Simulation summary

| crystal | symmetry | case | functional | result | expt. |
|---|---|---|---|---|---|
| Au5CoNi2 | I4/mmm, No. 139 | - | PET-OMat-S (machine-learned potential) | elastic modulus C44 57.45 GPa; polycrystalline Poisson's ratio ν (Hill average) 0.396; polycrystalline P-wave velocity 3.478 km s⁻¹; v_t (polycrystal) 1.446 km s⁻¹; Debye temperature from elastic constants 195.7 K | - |
| Mg2ZrGeO6 | R3 | - | RS-DDH | theoretical band gap 6.61 eV | - |
| cubic double perovskite lead scandium niobate | - | - | HSE06 hybrid DFT | theoretical minimum vertical band gap 3.666 eV; hole effective mass (harmonic mean over directions) 0.453 m_0 | Pb2ScNbO6 (alloy, Pm-3m): band gap = 3.2 eV (optical absorption edge) |
| Y3Ru4Sb | R-3m, No. 166 | - | r2SCAN meta-GGA | theoretical density 8.848 g cm⁻³; mean nearest-neighbour (NN) spacing 2.781 Å; lattice parameter along the a axis 4.727 Å; c-axis lattice parameter 23.07 Å; average distance from the Y site to its 8 nearest neighbors 2.906 Å | - |
| AuTlI4 | C2/m, No. 12 | pressure: 1 GPa | HSEsol | theoretical band gap 0.82 eV | - |
| Co4NiCu5 | P3m1, No. 156 | - | MACE-MPA-0 (machine-learned potential) | min. optical phonon freq. at Γ (imag. as negative) 35.59 1/cm | - |
| GdY3Cu2O8 | Amm2, No. 38 | under uniaxial strain of +2% in the [010] direction | DFT (PBEsol) | density of electronic states g(E) within roughly 0.4 eV on either side of the Fermi level 0.135 states/eV per atom; near-E_F spin polarization 8.31 %; maximum local spin moment 6.842 μB; strain-induced change in total energy 5.149 meV per atom; uniaxial stress (tension positive) 6.763 GPa | - |
| Sn3In2Se3Te3 | C2/m, No. 12 | - | DFT (PBEsol) | atomic volume 28.3 A^3/atom | - |